Simulation summary

BCuS₃Zn (C222₁) was studied in DFT (r2SCAN), where its average volume per atom equals 16 Å3/atom.
AuInY (F4̄3m) was studied in DFT (r2SCAN), where its average volume per atom equals 26 Å3/atom. Experimentally, AuInY (P-62m) has a volume of 22.24 Å³/atom (diffraction).
Within r2SCAN+rVV10, Na2PtCl6 (Fm-3m) is found to have an average volume per atom of 24 Å3/atom.
CuNa₂RbSe₂ (I4/mmm) was studied in r2SCAN+rVV10, where its average volume per atom equals 30 Å3/atom.